First-principles data

Within HSE, ScTl2InCl6 in R3 (+1.5% uniaxial strain along [1-100]) is found to have a computed smallest direct gap of 3.736 eV.

Within WC, CaPdSb2O6 in R3 (on the lattice of CaPdBi2O6) is found to have a computed smallest direct gap of 0.753 eV.

Within GW (G0W0@HSE06), half-Heusler LiCaP in F-43m is found to have a computed smallest direct gap of 3.566 eV.

Mg3Cd2O5 in C2/m was studied in PBEsol+U, where its computed smallest direct gap equals 1.687 eV.

Within GGA-PBEsol, NaAsS2 in R-3m is found to have a computed smallest direct gap of 1.651 eV. In the lab, NaAsS2 (P21/c) shows a band gap of 2.23 eV.

Within evGW0@PBEsol, C2H3AgClN in P21/m (at 6 GPa) is found to have a computed smallest direct gap of 5.049 eV.

Within TASK, YNbO4 in Cmcm is found to have a computed smallest direct gap of 5.433 eV. Experimentally, YNbO4 (monoclinic fergusonite, C2/c) has a band gap of 4.55 eV (powder, UV-vis diffuse reflectance).

NaIn3P2Te2 in P-4m2 was studied in TASK, where its computed smallest direct gap equals 1.668 eV.